crystal & space group & case & method & remark & highest-frequency Γ mode without LO–TO splitting [cm-1] & measured \\
\hline
NbN & Fm-3m & - & RPBE & without LO-TO splitting & 355 & - \\
BaBiO₂Cl & Cmcm & -2% biaxial strain in the (001) plane & PET-OMat-S (machine-learned potential) & without LO-TO splitting & 543 & - \\
RbCdSb & P4/nmm & +2.4% biaxial strain in the (001) plane & DFT-LDA & without LO-TO splitting & 143 & - \\
Pb2SnTiO6 & Pmm2 & - & MACE-MPA-0 (machine-learned potential) & without LO-TO splitting & 680 & - \\
Pb₂Cd₄Se₃Te₃ & P3m1 & - & PET-OMAD-S (machine-learned potential) & without LO-TO splitting & 181 & - \\
Pb2HfTiO6 & P4/mmm & - & MACE-MPA-0 (machine-learned potential) & without LO-TO splitting & 718 & - \\
Al₈N₅P₃ & P3m1 & - & PET-OMat-S (machine-learned potential) & without LO-TO splitting & 774 & - \\
Ga₅YN₆ & Cm & - & PET-OMat-S (machine-learned potential) & without LO-TO splitting & 672 & - \\
rock-salt SrTe & Fm-3m & - & DFT (PBEsol) & without LO-TO splitting & 123 & - \\
cubic PbTiO₃ & - & started as Pmmm & DFT (PBEsol) & without LO-TO splitting & 486 & PbTiO3 (tetragonal perovskite, P4mm): highest zone-centre phonon 626.8 cm⁻¹ (ceramic, 300 K, unpolarised Raman) \\
Ba₂PCl & R-3m & +3% uniaxial strain along [1-100] & DFT (PBE) & without LO-TO splitting & 217 & - \\
1T-SnS₂ & - & +1% biaxial strain in the (0001) plane, other dimensions held & DFT-LDA & without LO-TO splitting & 330 & unstrained SnS2 (P-3m1): highest zone-centre phonon 339 cm⁻¹ (single crystal, room-temperature far-infrared reflectivity) \\
CuAuAg6In4 & Cm & - & PET-OMat-S (machine-learned potential) & without LO-TO splitting & 153 & - \\
Mg₆SeTe₅ & Cmmm & +2.4% biaxial strain in the (001) plane, other dimensions held & r2SCAN meta-GGA & without LO-TO splitting & 191 & - \\
MnAuP & P-62m & - & MACE-MPA-0 (machine-learned potential) & without LO-TO splitting & 239 & - \\
CdBe₄STe₄ & Imm2 & - & MACE-MPA-0+D3(BJ) (machine-learned potential) & without LO-TO splitting & 535 & - \\